First-principles data

Task: estimate the r2SCAN result for GaCr₂TaO₈ (space group Cmmm).
Answer: volume per atom 10.2 Å^3/atom

Task: estimate the r2SCAN+rVV10 result for Nb₂AuC (space group P6₃/mmc).
Answer: volume per atom 14.8 Å^3/atom

Task: estimate the r2SCAN+U result for MnPa₂O₆ (space group Cmcm).
Answer: volume per atom 12.6 Å^3/atom

As measured, IrAs3 (Im-3) has a volume of 18.97 Å³/atom (diffraction).
Task: estimate the r2SCAN result for IrAs3 (space group Im-3).
Answer: volume per atom 19.3 Å^3/atom

Experiment gives MgO (Fm-3m) a volume of 9.34 Å³/atom (296 K, diffraction).
Q: What does r2SCAN+U give for NiAs-type MgO (space group P6₃/mmc)?
A: The volume per atom is 9.4 Å^3/atom.

Task: estimate the r2SCAN+rVV10 result for CdGaAlTe₄ (space group C222₁).
Answer: volume per atom 33.0 Å^3/atom

Q: What does PBE give for Y₂PdPt₅ (space group P4/mmm)?
A: The volume per atom is 17.5 Å^3/atom.

Task: estimate the r2SCAN+rVV10 result for Cu2WS4 (space group P-42m).
Answer: volume per atom 21.5 Å^3/atom